Computed values

DD-PBE0 predicts that Al5 Ga1 Sb6 [#25] has a calculated band gap Eg of 1.35 eV. DFT-HSE06 gives delafossite YCuO2 [R-3m] (-1% biaxial strain in the (11-20) plane) a calculated lowest direct band-gap energy E_dir of 3.996 eV, an energy difference ΔE with respect to the unstrained lattice of 2.599 meV/atom and an average in-plane stress (tensile positive) of -2.728 GPa. DFT-r2SCAN predicts that anhydrous copper nitroprusside (FeCuC5N6O) has a volume per atom of 19.6 Å³/atom. SG4 gives Si [Ia-3] (at 2 GPa) (remark: without LO-TO splitting) a top zone-centre optical mode of 495 1/cm. As measured, Si (Fd-3m) at ambient pressure has a highest zone-centre phonon of 520.9 cm⁻¹ (Raman). DFT-HSE06 gives MgZr2C [R-3m] a formation enthalpy of -0.60 eV per atom. DFT-r2SCAN predicts that H6 Li2 Mg1 Zn1 [#146] (pressure: 6 GPa) has a ΔV/V0 of -10.26 %. DFT-r2SCAN gives Ca1 Pd3 Si6 Sr2 [#12] a volume per atom of 20.3 Å³/atom. DFT-PBEsol gives Ba3 S7 Sn2 [#139] a formation enthalpy of -1.28 eV per atom.